DFT results

PET-OMat-S+D3(BJ) (machine-learned potential) run on ordered W0.5Mo0.5S1.5Se0.5 (space group Cm), -1.5% isotropic strain within the (100) plane finished: E_strained − E_unstrained = 6.230 meV/atom, average in-plane normal stress (+ tensile, − compressive) = -3.854 GPa
PBE run on Ge2SbV (space group R3m), -0.8% isotropic strain within the (0001) plane finished: calculated band gap Eg = 0.0 eV
PBEsol run on ordered Hf0.75Zr0.25N (space group C2/m), C2/m site ordering, fraction of unlike pairs = 46% finished: ρ_calc = 12.39 g cm⁻³, mean nearest-neighbour distance = 2.240 Å, length of lattice vector a = 11.04 Å, lattice parameter b = 6.383 Å, lattice parameter c = 5.512 Å, conventional unit cell angle β = 109.5 degrees
rSCAN run on Pb4SSeTe2 (space group Pm) (remark: doubtful: it includes the strain energy of another functional's geometry) finished: formation enthalpy = -0.5 eV atom⁻¹
MACE-MPA-0 (machine-learned potential) run on ordered Sn0.3125Ge0.6875 (space group Pmm2), +1.5% biaxial (010) strain at constant perpendicular cell length finished: E_strained − E_unstrained = 4.315 meV/atom, average in-plane normal stress (+ tensile, − compressive) = 1.653 GPa
PET-OMat-S (machine-learned potential) run on Bi3GaIn3Sb (space group Pmm2) finished: mean atomic volume = 30 Å³ per atom
HSE06@PBE run on SSeSn, freestanding sheet finished: calculated band gap Eg = 1.5 eV
PBE run on wurtzite MgTe (space group P63mc), +0.75% biaxial strain in the (0001) plane finished: mean atomic volume = 35 Å³ per atom [experiment: unstrained MgTe (P63mc): volume 33.00 Å³/atom (diffraction)]
PBE run on Al3Ru2 (space group I4/mmm) finished: formation enthalpy = -0.7 eV atom⁻¹
rSCAN run on InAl5N3As3 (space group P3m1) finished: DOS within ~0.4 eV of EF = 0.169 states/eV per atom
optB88-vdW run on ordered K0.5Li0.5NbO3 (space group R3) finished: mean atomic volume = 13 Å³ per atom
SevenNet-l3i5 (machine-learned potential) run on Au2BiSb (space group P4/mmm) (remark: without LO-TO splitting) finished: ω_max(Γ) = 148 cm-1
AM05 run on CoSb6S2 (space group P-62m) finished: total density of states (TDOS) at EF = 0.750 states/eV per atom
PBE+D3(BJ) run on GaInSe2Te (space group R3m) finished: formation enthalpy = -0.4 eV atom⁻¹
r²SCAN run on HfZr2TiO8 (space group C222) (remark: doubtful) finished: harmonic average of the effective mass of holes over crystal directions = 2.858 m₀
rSCAN run on TaWSe2Te2 (space group P3m1) finished: DOS within ~0.2 eV of EF = 0.481 states/eV per atom